DFT results

| Formula | Space group | Case | measured | Method | Result |
|---|---|---|---|---|---|
| (11$\bar{2}$0) Ga$_{4}$PdRh$_{2}$Y surface | R$\bar{3}$m | 8.4 Å film | - | DFT (r2SCAN) | mean density of states in a window of roughly ±0.2 eV centred on E$_{F}$ 0.475 states/eV per atom |
| Ga2Te5 | C2/m | - | Ga2Te5 (I4/m): smallest direct gap = 1.36 eV (film, optical absorption corrected for scattering) | HSE06+D3(BJ) | calculated E$_{gap}$ 0.8 eV |
| CoSeBr | C2/m | isolated sheet, 4 layers | - | HISS | E$_{vac}$ − E$_{VBM}$ 6.6 eV |
| Zr$_{2}$Ba$_{2}$O$_{5}$ | P4/mmm | Sr-on-Ba substitution ($\mathrm{Sr_{Ba}}$) (8-fold site), 1 in 8 | - | DFT (LDA) | calculated largest energy gap near the Fermi level 1.966 eV; calculated HOMO-LUMO gap 0.000 eV |